According to r2SCAN+rVV10, rhombohedral cesium copper chloride (CsCuCl2) (R-3m) (no spin) has a V/N of 30.8 A^3/atom.

According to r²SCAN, rhombohedral intermetallic BaNi12Be6 (R-3m) has a V/N of 11.2 A^3/atom.

At the PBE level, B2 RuHf shows a V/N of 17.1 A^3/atom. Measurements on RuHf (Pm-3m) find a volume of 16.77 Å³/atom (diffraction).

At the r²SCAN level, NdRuSi3 (I4mm) shows a V/N of 17.6 A^3/atom.

According to r2SCAN+rVV10, tetragonal intermetallic BaAl4 (I4/mmm) has a V/N of 23.4 A^3/atom.

According to r²SCAN, L10 NiFe (P4/mmm) has a V/N of 11.2 A^3/atom. In experiments on it, the volume is 11.49 Å³/atom (diffraction).

According to r2SCAN+rVV10, AcAlN2 (Cmce) has a V/N of 15.1 A^3/atom.

According to r²SCAN, orthorhombic Ag2SeO4 (Fddd) has a V/N of 14.7 A^3/atom. As measured, Ag2SeO4 (Fddd) has a volume of 14.60 Å³/atom (diffraction).